Crystal  Symmetry  Case  Theory  Remark  Result  lab value
Rh2NbHf3  P4/mmm  -  PET-MAD-S 1.6 (machine-learned potential)  -  elastic stiffness constant C44 58.77 GPa; Poisson's ratio from the Hill-averaged bulk and shear moduli 0.357  -
Ga2Ir  Fm-3m  -  r2SCAN meta-GGA  -  elastic stiffness constant C44 32.37 GPa; Poisson's ratio from the Hill-averaged bulk and shear moduli 0.417; isotropic aggregate VP 4.189 km s⁻¹; aggregate shear-wave velocity VS 1.578 km s⁻¹; ΘD (elastic) 207.5 K  -
Zn2TaMg  Fm-3m  -  HSE12  -  elastic stiffness constant C44 65.38 GPa; Poisson's ratio from the Hill-averaged bulk and shear moduli 0.391  -
Sn3NiHf2  R-3m  -  DFT (PBEsol)  -  elastic stiffness constant C44 45.87 GPa; Poisson's ratio from the Hill-averaged bulk and shear moduli 0.317; isotropic aggregate VP 4.027 km s⁻¹; aggregate shear-wave velocity VS 2.083 km s⁻¹; ΘD (elastic) 258.0 K  -
FrAu3S2  P-3m1  -  PET-MAD-S 1.6 (machine-learned potential)  -  elastic stiffness constant C44 6.57 GPa; Poisson's ratio from the Hill-averaged bulk and shear moduli 0.284; isotropic aggregate VP 1.516 km s⁻¹; aggregate shear-wave velocity VS 0.832 km s⁻¹; ΘD (elastic) 87.96 K  -
D022 Ni3W  -  -  PET-OMat-S (machine-learned potential)  -  elastic stiffness constant C44 128.7 GPa; Poisson's ratio from the Hill-averaged bulk and shear moduli 0.335; isotropic aggregate VP 5.350 km s⁻¹; aggregate shear-wave velocity VS 2.662 km s⁻¹; ΘD (elastic) 389.8 K  -
CuAuPd2  P4/mmm  -  PET-OMat-S (machine-learned potential)  -  elastic stiffness constant C44 60.97 GPa; Poisson's ratio from the Hill-averaged bulk and shear moduli 0.375; isotropic aggregate VP 3.914 km s⁻¹; aggregate shear-wave velocity VS 1.749 km s⁻¹; ΘD (elastic) 237.4 K  -
B2 GaCo  -  at 6 GPa  DFT (PBEsol)  -  elastic stiffness constant C44 138.0 GPa; Poisson's ratio from the Hill-averaged bulk and shear moduli 0.337; isotropic aggregate VP 5.971 km s⁻¹; aggregate shear-wave velocity VS 2.960 km s⁻¹; ΘD (elastic) 442.9 K  -
Al4PBiSb2  P-4m2  -  PET-OMat-S (machine-learned potential)  -  elastic stiffness constant C44 37.21 GPa; Poisson's ratio from the Hill-averaged bulk and shear moduli 0.268; isotropic aggregate VP 4.535 km s⁻¹; aggregate shear-wave velocity VS 2.554 km s⁻¹; ΘD (elastic) 277.6 K  -
KNaLiSb  R3m  -  MACE-MPA-0 (machine-learned potential)  -  elastic stiffness constant C44 7.60 GPa; Poisson's ratio from the Hill-averaged bulk and shear moduli 0.233; isotropic aggregate VP 3.441 km s⁻¹; aggregate shear-wave velocity VS 2.031 km s⁻¹; ΘD (elastic) 209.0 K  -
InCu2Ni  P4/mmm  -  PET-OMAD-S (machine-learned potential)  -  elastic stiffness constant C44 67.78 GPa; Poisson's ratio from the Hill-averaged bulk and shear moduli 0.341; isotropic aggregate VP 4.619 km s⁻¹; aggregate shear-wave velocity VS 2.268 km s⁻¹; ΘD (elastic) 321.1 K  -
Bi2MgO6  P-31m  -  rev-vdW-DF2  -  elastic stiffness constant C44 48.93 GPa; Poisson's ratio from the Hill-averaged bulk and shear moduli 0.300; isotropic aggregate VP 4.694 km s⁻¹; aggregate shear-wave velocity VS 2.509 km s⁻¹; ΘD (elastic) 353.4 K  -
Al2Ga3As4Sb  R3m  -  PET-OMat-S+D3(BJ) (machine-learned potential)  -  elastic stiffness constant C44 32.08 GPa; Poisson's ratio from the Hill-averaged bulk and shear moduli 0.259; Vickers hardness (empirical model) 5.421 GPa; isotropic aggregate VP 4.840 km s⁻¹; aggregate shear-wave velocity VS 2.759 km s⁻¹; ΘD (elastic) 316.1 K  -
Al5GaPAs5  P3m1  -  PET-OMAD-S (machine-learned potential)  -  elastic stiffness constant C44 29.55 GPa; Poisson's ratio from the Hill-averaged bulk and shear moduli 0.282; Vickers hardness (empirical model) 5.404 GPa; isotropic aggregate VP 5.595 km s⁻¹; aggregate shear-wave velocity VS 3.084 km s⁻¹; ΘD (elastic) 362.8 K  -
AlTaC2  P4/mmm  -  SevenNet-0 (machine-learned potential)  -  elastic stiffness constant C44 122.5 GPa; Poisson's ratio from the Hill-averaged bulk and shear moduli 0.248; isotropic aggregate VP 6.654 km s⁻¹; aggregate shear-wave velocity VS 3.849 km s⁻¹; ΘD (elastic) 577.2 K  -
Pd2PtAg  P4/mmm  -  DFT (PBEsol)  -  elastic stiffness constant C44 101.0 GPa; directionally averaged bare plasma frequency 6.529 eV; Drude ħω_p (ab-plane component) 6.318 eV; c-axis unscreened plasma energy 6.933 eV; direction-averaged ρλ 6.614 10⁻¹⁶ Ω m²; ab-plane ρ × λ 6.991 10⁻¹⁶ Ω m²  -
AuIn4Sb5  R3m  -  PET-OMat-S (machine-learned potential)  -  elastic stiffness constant C44 6.42 GPa; Poisson's ratio from the Hill-averaged bulk and shear moduli 0.387; isotropic aggregate VP 2.983 km s⁻¹; aggregate shear-wave velocity VS 1.282 km s⁻¹; ΘD (elastic) 131.8 K  -
PdSrSi3  I4mm  -  PET-OMAD-S (machine-learned potential)  -  elastic stiffness constant C44 55.37 GPa; Poisson's ratio from the Hill-averaged bulk and shear moduli 0.294; isotropic aggregate VP 5.373 km s⁻¹; aggregate shear-wave velocity VS 2.901 km s⁻¹; ΘD (elastic) 366.7 K  Debye temperature 359 K (polycrystal, calorimetric, low-temperature heat capacity)
CuWTa2  Fm-3m  -  DFT (PBEsol)  -  elastic stiffness constant C44 99.92 GPa; Poisson's ratio from the Hill-averaged bulk and shear moduli 0.368; isotropic aggregate VP 4.420 km s⁻¹; aggregate shear-wave velocity VS 2.023 km s⁻¹; ΘD (elastic) 270.3 K  -
ordered Cd0.875Hg0.125Se  P3m1  -  Stillinger-Weber (force field)  -  elastic stiffness constant C44 26.91 GPa; Poisson's ratio from the Hill-averaged bulk and shear moduli 0.267; isotropic aggregate VP 3.908 km s⁻¹; aggregate shear-wave velocity VS 2.204 km s⁻¹; ΘD (elastic) 241.2 K  -
Sc2GeTe  P6_3/mmc  -  PET-OMat-S (machine-learned potential)  -  elastic stiffness constant C44 54.99 GPa; Poisson's ratio from the Hill-averaged bulk and shear moduli 0.248; isotropic aggregate VP 4.781 km s⁻¹; aggregate shear-wave velocity VS 2.769 km s⁻¹; ΘD (elastic) 319.5 K  -
Be2Hg4Se5Te  P3m1  -  PET-OMAD-S (machine-learned potential)  -  elastic stiffness constant C44 17.32 GPa; Poisson's ratio from the Hill-averaged bulk and shear moduli 0.364; isotropic aggregate VP 3.128 km s⁻¹; aggregate shear-wave velocity VS 1.448 km s⁻¹; ΘD (elastic) 165.2 K  -
InNaRb2F6  I4/m  -  PET-MAD-S 1.6 (machine-learned potential)  doubtful  elastic stiffness constant C44 20.32 GPa; Poisson's ratio from the Hill-averaged bulk and shear moduli 0.271; isotropic aggregate VP 4.170 km s⁻¹; aggregate shear-wave velocity VS 2.338 km s⁻¹; ΘD (elastic) 306.1 K  -
Ti3N4  R-3m  -  DFT (PBEsol)  -  elastic stiffness constant C44 109.8 GPa; Poisson's ratio from the Hill-averaged bulk and shear moduli 0.362; isotropic aggregate VP 8.228 km s⁻¹; aggregate shear-wave velocity VS 3.822 km s⁻¹; ΘD (elastic) 601.2 K  -